DFT results

Calculations on an As(S) center (site 1 of 2) in ZrSnS2Se2 (P3m1, #156) (As doping level: 12.5%) with PBE+D3(BJ) (remark: doubtful) yield a total magnetic moment per cell of 0.390 Bohr magnetons and a largest atomic spin magnetic moment of 0.064 Bohr magnetons. With PET-OMat-S (machine-learned potential), we obtain for ZrNiSi2 (Pmn21, #31) a Hill shear modulus of 63.83 GPa, an isotropic Young's modulus in the Voigt–Reuss–Hill (VRH) scheme of 166.1 GPa, a Poisson's ratio (Hill) of 0.301, a speed of sound (longitudinal, polycrystalline) of 6.162 km/s, a polycrystalline shear wave velocity of 3.287 km/s and a Debye characteristic temperature from elastic data of 448.5 K. Calculations on a 2D form of CdI2-type hafnium(IV) selenide (4-layer stack) with HSE06@PBE yield a computed band-gap energy of 1.11 eV. Measurements on bulk HfSe2 (CdI2 type, P-3m1) find a band gap of 1.13 eV (indirect, optical absorption). With PBEsol, we obtain for Ag6AlSb (Pmm2, #25) a lattice parameter a of 4.663 Å, a lattice parameter b of 5.954 Å, a c of 5.029 Å, a mass per unit volume of 9.467 g/cm^3, an average nearest-neighbor distance ⟨dNN⟩ of 2.849 Å and an average distance from Al to its 12 nearest neighbors of 2.882 Å. With HSE06, we obtain for CdMg3S3Se (R3m, #160) a computed band-gap energy of 3.41 eV. With r2SCANh, we obtain for Pb3Hf2TiO9 (Cm, #8) a computed band-gap energy of 3.94 eV. With r2SCAN+rVV10, we obtain for a 2D form of NbMoSe4 (Cm, #8) (2-layer stack) a near-Fermi-level density of states (DOS, window half-width ≈ 0.2 eV) of 0.550 states/eV per atom. With PBEsol+D3(BJ), we obtain for a sheet of Al2SeS (P63mc) (3 layers) (remark: doubtful) an E_vac − E_CBM of 4.39 eV. Calculations on the (0 0 1) facet of monteponite (cadmium monoxide) (d_slab = 16.3 Å) with PW91 (remark: doubtful: it includes the strain energy of another functional's geometry) yield a surface energy per unit area of 0.56 J m⁻². Experiment gives CdO (Fm-3m) a mean surface energy of 0.5 J/m² (rough surface enthalpy from heat of dissolution of powder, heat of solution calorimetry). With PBE, we obtain for a Cl(Te) center in BaSeTe (Cc, #9) (Cl doping level: 25%) a computed highest occupied to lowest unoccupied eigenvalue gap of 0.000 eV. Calculations on a Cu(i)⁰ center in copper aluminium ditelluride (R3m, #160) (periodic cell with 28 atoms) with PBEsol yield a maximum atomic displacement in the host lattice of 2.278 Å. With r2SCAN, we obtain for Al2PAs (R3m, #160) a conduction-band effective mass of 0.32 m_e. With PBEsol, we obtain for the (0001) surface of alpha-quartz GeO2 (P3221) (7.6 Å film) a computed lowest direct band-gap energy E_dir of 2.829 eV. In experiments on bulk GeO2 (hexagonal, quartz type, P3121), the band gap is 6.6 eV. Calculations on Pd4ZrSi (P-6) with r2SCAN yield a near-Fermi-level density of states (DOS, window half-width ≈ 0.4 eV) of 0.382 states/eV per atom. With PBEsol+D3(BJ), we obtain for a V(N)⁰ center (next to 1 Al and 3 Ga) in GaAlN2 (P3m1, #156) (relative to the pure elements, supercell of 32 atoms) (remark: doubtful: it includes the strain energy of another functional's geometry) a defect formation energy of 3.95 eV. Calculations on a neutral N interstitial in wurtzite InN (P63mc) (36-atom cell, N-rich) with PBE yield a defect formation energy of 3.38 eV. Calculations on rock-salt HfN (Fm-3m) with WC yield a near-Fermi-level density of states (DOS, window half-width ≈ 0.4 eV) of 0.305 states/eV per atom. With PBEsol, we obtain for a (0001) surface slab of FeRu3 (around 8 angstroms thick, outermost iron swapped out for palladium) (remark: doubtful) a magnetic moment of 0.03 μ_B/atom. With PBEsol, we obtain for WSiO4 (I41md, #109) a formation enthalpy of -2.18 eV/atom. With PBE, we obtain for a H(i)⁰ center in Hf3ZrS8 (P-3m1, #164) (relative to the pure elements, supercell of 36 atoms) (remark: doubtful: it includes the strain energy of another functional's geometry) a defect formation energy of 0.96 eV. With PBE+D3(BJ), we obtain for Mo2S2SeTe (Pm, #6) a hole effective mass (harmonic mean over directions) of 1.038 m_e. With r2SCAN, we obtain for an Al(Si) center in sinoite (disilicon dinitride oxide) (1/12 substitution) a computed max. energy gap near EF of 5.331 eV and a computed highest occupied to lowest unoccupied eigenvalue gap of 0.000 eV. With PBE, we obtain for rocksalt indium monophosphide (Fm-3m, #225) a near-Fermi-level density of states (DOS, window half-width ≈ 0.2 eV) of 0.550 states/eV per atom and a mean Fermi velocity ⟨vF⟩ of 7.123 10⁵ m/s. Calculations on rock-salt MnO (Fm-3m) with PBEsol (remark: not the ground state) yield a lattice parameter a of 4.342 Å, a mass per unit volume of 5.756 g/cm^3, an average nearest-neighbor distance ⟨dNN⟩ of 2.171 Å and a minimum atomic pair distance r_min of 2.171 Å. Experiment gives it a = 4.445 Å (rocksalt, 300 K, diffraction) and a density of 5.37 g/cm³ (cubic, 298 K). Calculations on InGaAl4N6 (Cm, #8) with r2SCAN yield a computed max. energy gap near EF of 2.797 eV and a computed highest occupied to lowest unoccupied eigenvalue gap of 2.797 eV. With PBEsol, we obtain for an O(i)⁰ center in AlBN2 (P3m1, #156) (referenced to the elemental phases, 36 atoms per supercell, biaxial ε∥ = -1.6% in (0001)) a defect formation energy of -0.14 eV. Calculations on a (001) surface slab of zirconium(IV) silicate (roughly 13 angstroms thick) with r2SCAN+D3(BJ)-ATM yield an E_vac − E_CBM of 3.16 eV. With r2SCAN, we obtain for the (0 0 1) facet of ZrTiSi4 (P2/c, #13) (d_slab = 8.5 Å) an E_vac − EF of 3.97 eV. Calculations on Ga substituting for Si in Y2AlSi2 (Immm) (10% Ga) with r2SCAN yield a lattice parameter a of 4.095 Å, a lattice parameter b of 5.699 Å, a c of 8.784 Å, an avg. dopant–NN distance (3 neighbors) of 2.558 Å and a change in average atomic volume of 0.638 %. Calculations on stannous sulfide (Pnma, #62) with PBE (remark: doubtful: it includes the strain energy of another functional's geometry) yield a formation enthalpy of -0.44 eV/atom. As measured, it has a formation enthalpy of -0.518 eV/atom (298 K). Calculations on a V(Ge)⁰ center in GeSiO4 (Cmmm, #65) (relative to the pure elements, supercell of 24 atoms) with MACE-MPA-0 (machine-learned potential) yield a defect formation energy of 10.10 eV. With r2SCAN, we obtain for a Hf(Ti) center (site 3 of 3) in Ti5NbRu6 (I4/mmm, #139) (Hf doping level: 10%) a near-Fermi-level density of states (DOS, window half-width ≈ 0.4 eV) of 0.483 states/eV per atom.